Calculated properties

| Crystal | Space group | measured | Method | Result |
|---|---|---|---|---|
| GaS | P-6m2 | GaS (P63/mmc): refractive index 2.715 (at 633 nm); GaS (beta, hexagonal layered, P63/mmc): refractive index 2.65 (single crystal, at 1000 nm, in the basal plane, 300 K, optical transmission and reflection) | DFT-r2SCAN | ordinary index of refraction no (E ⊥ c) 2.531; refractive index for light polarized along the c axis 2.214 |
| Ag3NbSe2S2 | Cmm2 | - | r²SCAN and r²SCAN+rVV10 | index of refraction for a-polarized light 2.272; refractive index nb (E ∥ b) 2.295; refractive index for light polarized along the c axis 2.269 |
| Cu3NbTe3S | R3m | - | r²SCAN and r²SCAN+rVV10 | ordinary index of refraction no (E ⊥ c) 3.005; refractive index for light polarized along the c axis 2.840 |
| CdC7H2O6·3H2O | P1 | - | DFT-r2SCAN | n for E ∥ (θ = 70° from z, φ = −126° from x) 1.479; n for E ∥ (θ = 82° from z, φ = 141° from x) 1.734; n for E ∥ (θ = 22° from z, φ = 30° from x) 1.797 |
| 3R-MoTe2 | R3m | MoTe2 (2H, P63/mmc): refractive index 4.84 (at 1550 nm, in the basal plane, spectroscopic ellipsometry), refractive index 3.3 (at 1550 nm, along c, spectroscopic ellipsometry) | DFT-r2SCAN | ordinary index of refraction no (E ⊥ c) 4.341; refractive index for light polarized along the c axis 2.933 |
| CuAlSeS | I212121 | - | DFT-r2SCAN | index of refraction for a-polarized light 2.547; refractive index nb (E ∥ b) 2.546; refractive index for light polarized along the c axis 2.537 |
| Ge2O3(SO4) | Pmn2_1 | - | r²SCAN and r²SCAN+rVV10 | index of refraction for a-polarized light 1.635; refractive index nb (E ∥ b) 1.561; refractive index for light polarized along the c axis 1.617 |
| MgCd2Se2S | Cmc21 | - | DFT-r2SCAN | index of refraction for a-polarized light 2.286; refractive index nb (E ∥ b) 2.286; refractive index for light polarized along the c axis 2.303 |
| Sr(ClO3)2 | Fdd2 | - | DFT-r2SCAN | index of refraction for a-polarized light 1.608; refractive index nb (E ∥ b) 1.625; refractive index for light polarized along the c axis 1.571 |
| Ca2GaRhO5 | Cmc21 | - | DFT-r2SCAN | index of refraction for a-polarized light 2.375; refractive index nb (E ∥ b) 2.241; refractive index for light polarized along the c axis 2.046 |
| AgInGeSe4 | I-4 | - | DFT-r2SCAN | ordinary index of refraction no (E ⊥ c) 2.808; refractive index for light polarized along the c axis 2.804 |
| Ag2B2SeS3 | C2 | - | DFT-r2SCAN | n for E ∥ (θ = 81° from z, φ = 0° from x) 2.614; refractive index nb (E ∥ b) 2.724; n for E ∥ (θ = 9° from z, φ = 180° from x) 2.832 |
| Ag2GaAlTe4 | I-4 | - | DFT-r2SCAN | ordinary index of refraction no (E ⊥ c) 2.950; refractive index for light polarized along the c axis 2.943 |
| ordered W0.5Mo0.5S2 | P-6m2 | - | r²SCAN and r²SCAN+rVV10 | ordinary index of refraction no (E ⊥ c) 3.731; refractive index for light polarized along the c axis 2.367 |
| LiReO2F4 | P-42_1m | - | DFT-r2SCAN | ordinary index of refraction no (E ⊥ c) 1.621; refractive index for light polarized along the c axis 1.622 |
| AlPS4 | P-42c | - | r²SCAN and r²SCAN+rVV10 | ordinary index of refraction no (E ⊥ c) 2.047; refractive index for light polarized along the c axis 2.008 |
| BaPdWO6 | P312 | - | DFT-r2SCAN | ordinary index of refraction no (E ⊥ c) 2.431; refractive index for light polarized along the c axis 1.843 |
| CaSb2S4 | C2 | - | r²SCAN and r²SCAN+rVV10 | refractive index nb (E ∥ b) 2.397; n for E ∥ (θ = 38° from z, φ = 180° from x) 2.812; n for E ∥ (θ = 52° from z, φ = 0° from x) 2.823 |
| Ga3O3(AsO4) | R3m | - | DFT-r2SCAN | ordinary index of refraction no (E ⊥ c) 1.864; refractive index for light polarized along the c axis 1.855 |
| Li2CaSiO4 | I-42m | - | DFT-r2SCAN | ordinary index of refraction no (E ⊥ c) 1.696; refractive index for light polarized along the c axis 1.717 |
| CdMoTeO6 | P-42_1m | - | r²SCAN and r²SCAN+rVV10 | ordinary index of refraction no (E ⊥ c) 2.197; refractive index for light polarized along the c axis 1.973 |
| Cu4SnP10 | R3m | - | DFT-r2SCAN | ordinary index of refraction no (E ⊥ c) 3.830; refractive index for light polarized along the c axis 3.686 |
| beta-Cu2HgI4 | I-42m | Cu2HgI4 (I-42m): refractive index 2.168 (film, at 1064 nm) | r²SCAN and r²SCAN+rVV10 | ordinary index of refraction no (E ⊥ c) 2.532; refractive index for light polarized along the c axis 2.569 |
| AgAlS2 | P3m1 | AgAlS2 (chalcopyrite, I-42d): refractive index 2.3 | DFT-r2SCAN | ordinary index of refraction no (E ⊥ c) 2.543; refractive index for light polarized along the c axis 2.737 |